When Zr2HfCN2 (I4/mmm) is calculated with LDA, the DOS near E_F (about ±0.2 eV) is 0.253 states/eV per atom.

We ran PBE+D3 on zinc-blende ZnSe (F-43m) and found that its volume per atom is 22.7 Å^3/atom. As measured, it has a volume of 22.76 Å³/atom (diffraction).